1. Zr2InC MAX phase in P63/mmc, neutral Zr interstitial, 32-atom cell: DFT-PBEsol maximum atomic displacement in the host lattice 1.766 Å
2. InCo2Sb in C2/m, no. 12: DFT-PBEsol density of states within about 0.2 eV of the Fermi energy 0.752 states/eV per atom
3. kyawthuite (BiSbO4), neutral bismuth antisite on the antimony site (Bi_Sb), 36-atom cell, from the pure elements: DFT-PBEsol formation energy E_f 2.47 eV
4. Ba2ZrHfO6 in P4/mmm: DFT-r2SCAN D_calc 7.254 g/cm^3, mean nearest-neighbour distance 2.259 Å, average nearest-neighbor distance around Hf (CN = 5) 2.082 Å
5. GeBi2Sb2Te7 in P3m1, Pb substituting for Bi (site 1 of 2), 1 in 6: rev-vdW-DF2 length of lattice vector a 4.336 Å, lattice parameter c 23.72 Å, ⟨d⟩ from the doped site to its 6 NNs 3.212 Å, relative change in mean atomic volume -0.379 %
6. rocksalt TiN(001) surface in Fm-3m, no. 225, 6.3 Å film: DFT-PBEsol E_surf 1.49 J m-2
7. Ni2PAsS2(001) surface in P2_1, no. 4, 5.6 Å film: DFT-PBE density of states within about 0.2 eV of the Fermi energy 0.786 states/eV per atom
8. C in Fmmm, no. 69: rVV10 lowest q = 0 optical phonon frequency ν_opt (minus sign if imaginary) 861.1 1/cm
9. Co4Ru(001) surface in C2/m, no. 12, 5.3 Å film: DFT-PBEsol mean nearest-neighbour distance 2.410 Å, film thickness (nucleus to nucleus) 4.077 Å, closest atom–atom distance 2.405 Å
10. ferroelectric LiTaO3 in R3c, (11-20) surface, 10.2 Å film: revPBE electron affinity (EA) 3.38 eV
11. NiCu3 in Pmmm: DFT-PBE cell volume per atom 11.6 Å^3/atom
12. ZnSiSb2 in R3m, (11-20) surface, 6.4 Å film: DFT-PBEsol mean nearest-neighbour distance 2.552 Å, film thickness (nucleus to nucleus) 5.004 Å, closest atom–atom distance 2.406 Å
13. NbTaCN in P3m1, no. 156, neutral nitrogen vacancy (V_N) (next to 6 Nb), 32-atom cell, from the pure elements: PET-OMAD-S (machine-learned potential) formation energy E_f 1.33 eV
14. GaAl2Li3S6 in C2, no. 5: MACE-MPA-0+D3(BJ) (machine-learned potential) formation energy -1.09 eV per atom
15. NbVO4(100) surface in I-4m2, no. 119, 5.8 Å film: DFT-PBEsol net magnetization 0.26 Bohr magnetons per atom
16. LaB6 in Pm-3m, no. 221, neutral boron interstitial (B_i), 28-atom cell: DFT-r2SCAN density of states within about 0.4 eV of the Fermi energy 0.130 states/eV per atom
17. GaInCu2O4(11-20) surface in P-3m1, no. 164, 6.4 Å film: SevenNet-0 (machine-learned potential) E_surf 0.57 J m-2
18. FeLiAs, (100) film, about 8 Å thick: DFT-PBE length of lattice vector a 3.783 Å, b 6.155 Å, mean nearest-neighbour distance 2.414 Å, z_max − z_min of the atomic positions 5.843 Å
19. AlGaInAs3(010) surface in Imm2, no. 44, 6.2 Å film: PBE0@PBE theoretical direct band gap 2.178 eV
20. 9R Li in R-3m, (11-20) surface, 4.6 Å film: DFT-PBEsol density of states within about 0.4 eV of the Fermi energy 0.543 states/eV per atom
21. AuI in P42/ncm: rVV10 reciprocal of the direction-averaged inverse hole effective mass 0.485 m0
22. Ca3GaAl2Sb in Imm2: DFT (LDA) density of states within about 0.2 eV of the Fermi energy 0.375 states/eV per atom
23. MgCdO2(10-10) surface in R-3m, no. 166, 4.5 Å film: DFT-PBEsol theoretical bandgap energy 0.00 eV
24. zinc-blende ZnSe in F-43m, (110) surface, 16.2 Å film: DFT-PBE electron affinity (EA) 4.15 eV; vs experiment: electron affinity 4.12 eV ((110) face, photoemission ionisation energy minus band gap)